First-principles data

TlI (Cmcm) by HSE06 => calculated E$_{g}$ 2.65 eV; vs experiment: band gap 2.79 eV
NaTiO(PO$_{4}$) (P2$_{1}$/c) by HSE06 => calculated E$_{g}$ 4.92 eV
BaZnAlI$_{7}$ (P1) by r²SCAN+rVV10 => calculated E$_{g}$ 3.62 eV
ordered Cd$_{0.5}$Zn$_{0.5}$Se (R3m) by optB86b-vdW => calculated E$_{g}$ 0.56 eV; vs experiment: Cd0.5Zn0.5Se (alloy, F-43m): band gap 2.1 eV (experimental value quoted from Adachi's 2009 compilation)
HgAl$_{2}$S$_{4}$ (I$\bar{4}$) by HSE06 => calculated E$_{g}$ 3.21 eV
(HF)$_{3}$(NF$_{3}$) (R3) by rev-vdW-DF2 => calculated E$_{g}$ 6.47 eV
Rh$_{2}$CdIn (R$\bar{3}$m) by r2SCAN => calculated E$_{g}$ 0.00 eV
LuYSc$_{2}$O$_{6}$ (Pmn2$_{1}$) by r2SCAN => calculated E$_{g}$ 5.14 eV